DFT results

antimony tribromide (space group No. 12); PBE+D3(BJ); cell volume per atom 34 Å³/atom [lab value: SbBr3 (P212121): volume 34.39 Å³/atom (diffraction)]
Ga2AlSb3 (space group Cm), neutral Sb vacancy (next to 1 Al and 3 Ga), 30-atom cell, from the pure elements; DFT-r2SCAN (remark: doubtful); energy of formation 3.5 eV
In3P2As (space group P3m1), (11-20) surface, 8.3 Å film; DFT (LDA); E_surf 0.7 J/m2
FeNi (11-20) surface (space group No. 187), 8.6 Å thick; DFT-PBEsol; E_surf 2.6 J/m2
GaInS3 (001) surface (space group No. 12), 14.0 Å thick; DFT-PBEsol; work function φ 5.6 eV
La4Bi3 (space group I-43d), Mg substituting for Bi, 16.7% Mg; DFT-r2SCAN; mean density of states in a window of roughly ±0.4 eV centred on E_F 1.003 states/eV per atom
Ga4In2P3As3 (space group No. 8); GFN1-xTB (tight binding); cell volume per atom 24 Å³/atom
TiHf4Se10 (space group No. 12), 2D slab, 2L; r2SCAN+D3(BJ); cleavage energy 0.4 J/m2
CaPbB4C4 (space group I422), (100) surface, 10.8 Å film; MACE-MPA-0 (machine-learned potential); E_surf 2.1 J/m2
Ga2NP (space group No. 160); DFT-PBE; cell volume per atom 16 Å³/atom
nickel orthotellurate (space group No. 146), neutral nickel monovacancy (site 2 of 3), periodic cell with 40 atoms; DFT-PBEsol; net spin magnetic moment per cell 8.005 Bohr magnetons; largest local magnetic moment (spin contribution) 1.483 Bohr magnetons
A15 Nb3Ga (space group Pm-3n), neutral H interstitial, 32-atom cell; DFT-PBEsol; mean density of states in a window of roughly ±0.4 eV centred on E_F 1.159 states/eV per atom
TaHfSi2 (space group No. 166); DFT-PBEsol; min. optical phonon freq. at Γ (imag. as negative) 116.2 cm-1
Zr2Sn2SSe7 (space group Cm); PBE+D3(BJ); length of lattice vector a 11.92 angstrom; b lattice parameter 7.516 angstrom; c-axis lattice parameter 8.779 angstrom; mass density 5.597 g/cc; average nearest-neighbour interatomic distance 2.653 angstrom; β (conventional cell) 130.7 °
Ni3Pd (100) surface (space group No. 59), 4.1 Å thick; DFT-PBEsol; net spin moment 0.6 μB per atom
MoWO6 (space group P4/mmm); CHGNet 0.3.0 (machine-learned potential); cell volume per atom 14 Å³/atom
PbSnSi2O8 (space group No. 6); DFT-PBEsol; cell volume per atom 10 Å³/atom
ReSTe (space group No. 160); DFT-PBE; mean density of states in a window of roughly ±0.2 eV centred on E_F 0.818 states/eV per atom; Fermi-surface average of v_F 2.890 10⁵ m/s
SbVC2 (space group No. 160), neutral vanadium on the antimony site, periodic cell with 28 atoms; DFT (LDA) (remark: doubtful: the moment doesn't fit the electron count, so bands are partly filled on this k-mesh); net spin magnetic moment per cell 1.126 Bohr magnetons; largest local magnetic moment (spin contribution) 0.352 Bohr magnetons
In2BAlN4 (100) surface (space group No. 82), 11.4 Å thick; PBE0+D4; ionisation energy 5.7 eV
Hf3Nb5N8 (space group Pmm2), O substituting for N (site 2 of 4), 1 in 16; DFT-PBEsol; mean density of states in a window of roughly ±0.4 eV centred on E_F 0.293 states/eV per atom
NbTaO5 (space group No. 10), arsenic replacing oxygen (site 5 of 6), doped with 5% arsenic; DFT-PBEsol; largest local magnetic moment (spin contribution) 0.364 Bohr magnetons
WTiSi4 (110) surface (space group No. 22), 4.0 Å thick; optB86b-vdW; mean density of states in a window of roughly ±0.2 eV centred on E_F 0.585 states/eV per atom
BiGaCu2 (11-20) surface (space group No. 187), 6.1 Å thick; DFT-PBEsol; E_surf 0.9 J/m2
LiNa2 (space group No. 164); PW91 (remark: doubtful: it includes the strain energy of another functional's geometry); mixing energy relative to Li and Na in the Im-3m structure 44.80 meV atom⁻¹
Ga2AlInO6 (space group No. 146), cadmium replacing indium, 1 out of 4; DFT-PBE; length of lattice vector a 5.135 angstrom; c-axis lattice parameter 13.83 angstrom; average nearest-neighbor distance at the 6-coordinate dopant site 2.271 angstrom; change in average atomic volume 0.475 %
WSSe, P substituting for S in a sheet, 1 in 12; PET-OMat-S (machine-learned potential); ΔE_sub 1.2 eV
HfZr7N8 (space group I4/mmm); DFT-PBE; length of lattice vector a 4.587 angstrom; c-axis lattice parameter 18.36 angstrom
ScLaTe, (100)-oriented slab, ≈9-Å-thick layer with the outermost Sc substituted by W, indices in the ordered crystal's lattice basis; DFT-PBE; work function φ 2.7 eV
rutile-type silica (110) surface, 12.0 Å thick; DFT-PBE; ionisation energy 8.0 eV [lab value: SiO2 (amorphous): ionisation energy 9.4 eV]
portlandite CaH2O2, nitrogen replacing oxygen, 1 out of 12; r2SCAN+rVV10; net spin magnetic moment per cell 1 Bohr magnetons; largest local magnetic moment (spin contribution) 0.613 Bohr magnetons
Pt2SnS3Se3 (space group No. 8), 2D slab, 1 monolayer; DFT (LDA); formation energy from the elements -0.4 eV per atom